DFT results

Calculations on chalcopyrite BeSiN2 (+2% biaxial strain in the (110) plane) with r²SCANh yield a calculated bandgap energy of 4.91 eV.
Calculations on trigonal HfZrS2Te2 (P-3m1) (+1% biaxial strain in the (0001) plane) with r²SCAN+rVV10 yield a calculated bandgap energy of 0.00 eV.
With SOGGA, we obtain for monoclinic Au2Ag3 (C2/m) a calculated bandgap energy of 0.00 eV.
Calculations on scheelite-type CaMoO4 (I41/a) (-1% uniaxial strain along [001]) with HSE06 yield a calculated bandgap energy of 4.88 eV. Experiment gives unstrained CaMoO4 (tetragonal scheelite, I41/a) a band gap of 4.5 eV (single crystal, optical absorption).
Calculations on K3Sb (P63/mmc) with r²SCAN50 yield a calculated bandgap energy of 2.64 eV. As measured, it has a band gap of 1.1 eV (hexagonal, n-type photocathode).
Calculations on zinc-blende AlAs (F-43m) (at 6 GPa) with PBEsol yield a calculated bandgap energy of 1.21 eV. In the lab, AlAs (F-43m) at ambient pressure shows a band gap of 2.2 eV (0 K).
Calculations on AlTiTa (P4/nmm) with HSE06 yield a calculated bandgap energy of 0.00 eV.
With r²SCAN, we obtain for cuprite (Cu2O) (+3% uniaxial strain along [110]) a calculated bandgap energy of 0.76 eV. Measurements on unstrained Cu2O (cuprite, Pn-3m) find a band gap of 2.17 eV.
Calculations on tetragonal Cu4GaAl3 (P4/mmm) with HSE06 yield a calculated bandgap energy of 0.00 eV.
With HSE06+D3, we obtain for BClBrI (P21/m) (at 3 GPa) a calculated bandgap energy of 3.96 eV.
Calculations on monoclinic Bi4As2TeSe3 (Cm) with HSE06 yield a calculated bandgap energy of 0.38 eV.
With ωB97X, we obtain for Ga2AlPAs2 (P3m1) a calculated bandgap energy of 6.31 eV.
With r²SCAN, we obtain for rhombohedral LaPd2Si (R-3m) a calculated bandgap energy of 0.00 eV.
Calculations on tetragonal TiPd6In (P4/mmm) with LDA yield a calculated bandgap energy of 0.00 eV.
Calculations on 6H-SiC (P63mc) (at 5 GPa) with r²SCAN yield a calculated bandgap energy of 2.40 eV. Measurements on SiC (6H, P63mc) at ambient pressure find a band gap of 2.86 eV (298 K, indirect).
With r²SCAN+rVV10, we obtain for monoclinic ZrTiN2 (C2/m) a calculated bandgap energy of 0.00 eV.
With HSE06, we obtain for tetragonal Nb4Rh (I4/m) a calculated bandgap energy of 0.00 eV.
With r²SCAN, we obtain for half-Heusler TiPdGe (-0.75% biaxial strain in the (110) plane) a calculated bandgap energy of 0.71 eV.
With MS1, we obtain for orthorhombic Si2CSn (Fmm2) (remark: doubtful: so small a gap may close between the k-points) a calculated bandgap energy of 0.09 eV.
Calculations on monoclinic Cs2ScAlTe4 (C2) with HSE06 yield a calculated bandgap energy of 2.80 eV.
Calculations on rhombohedral Y2In2GaN5 (R-3m) (-2.25% biaxial strain in the (10-10) plane) with evGW0@r²SCAN yield a calculated bandgap energy of 2.14 eV.
With HSE06, we obtain for InGaPAs (R3m) (-4.5% biaxial strain in the (0001) plane, other dimensions held) a calculated bandgap energy of 1.12 eV.
Calculations on cubic MnZrF6 (+0.5% biaxial strain in the (001) plane) with PBE0 yield a calculated bandgap energy of 6.56 eV.
Calculations on monoclinic AsSeBr (P21/m) with B3LYP yield a calculated bandgap energy of 2.05 eV.